BaZrSe3 (barium zirconium selenide) [Pnma] by DFT-r2SCAN => calculated band gap 1.03 eV
Na2PtTe [Cmcm] by DFT-HSE06 => calculated band gap 0.00 eV
TaK3Se4 [I-43m] by DFT-HSE06 => calculated band gap 2.82 eV
Ta2BaCsS6 [Cm] by DFT-r2SCAN => calculated band gap 0.08 eV
LuHBr2 [P63/mmc] by DFT-HSE06 => calculated band gap 4.65 eV
MnNdSb2 [P4/nmm] by DFT-HSE06 (remark: 4f levels left out) => calculated band gap 0.00 eV
NiBaS2 [Cmcm] by DFT-HSE06 => calculated band gap 1.60 eV
Th5As6Br2 [C2] by DFT-HSE06 => calculated band gap 0.00 eV
NaAlSeCl2 [Ima2] by DFT-HSE06 => calculated band gap 4.48 eV
cubic cesium lead tribromide by DD-r²SCANH with spin-orbit coupling => calculated band gap 1.56 eV
ReLiN2 [P63/mmc] by DFT-HSE06 => calculated band gap 0.82 eV
CrFeLi2O4 [Pmm2] by r²SCAN+U => calculated band gap 2.09 eV
NiVH3 [Cmcm] by DFT-r2SCAN => calculated band gap 0.00 eV
Mn2OSe [I-42d] by DFT-HSE06 => calculated band gap 2.43 eV
SrMnP2O8 [C2/c] by r²SCAN+U => calculated band gap 2.22 eV
HfSrS2 [P63/mmc] by DFT-HSE06 => calculated band gap 0.00 eV
WGdRa2O6 [P-6m2] by r²SCAN+U => calculated band gap 0.73 eV
TlNbO4 [P2/c], start: r²SCAN by GW (G₀W₀@r²SCAN) => calculated band gap 3.54 eV
AlPO4 (aluminum orthophosphate) [Cmcm] by PBE0 => calculated band gap 8.06 eV [observed: AlPO4 (phase not stated): optical gap 8.1 eV]
Cu2PbO2 [C2/c] by DD-r²SCANH with spin-orbit coupling => calculated band gap 1.53 eV [observed: band gap 1.7 eV (powder, optical measurement)]
LaAuO2(SeO4) [C2/m] by DFT-HSE06 => calculated band gap 3.53 eV
Mg2Ca3Si2B12 [I4/mmm] by DFT-r2SCAN => calculated band gap 0.00 eV
MoWCl6 [P1] by r²SCAN+rVV10 => calculated band gap 1.63 eV
V2O5 (vanadia) [C2/m] by r²SCAN+U => calculated band gap 2.54 eV [observed: V2O5 (Pmmn): band gap 2.1 eV]
WHfRa2O6 [I4/mmm] by DFT-HSE06 => calculated band gap 0.48 eV
Li4PbO4 [P-43m] by DFT-HSE06 => calculated band gap 3.18 eV
Al2ScN3 [Cmc21] by DFT-HSE06 => calculated band gap 4.18 eV
AlBaRbF6 [P63mc] by DFT-HSE06 => calculated band gap 9.90 eV
VTiSc3Si3 [P-31m] by DFT-PBE => calculated band gap 0.00 eV
Mn2CsAsTe [I4mm] by DFT-HSE06 => calculated band gap 1.77 eV
OsErSi [Cmcm] by DFT-r2SCAN (remark: 4f levels left out) => calculated band gap 0.00 eV
InScF6 [R-3] by DFT-PBE => calculated band gap 5.76 eV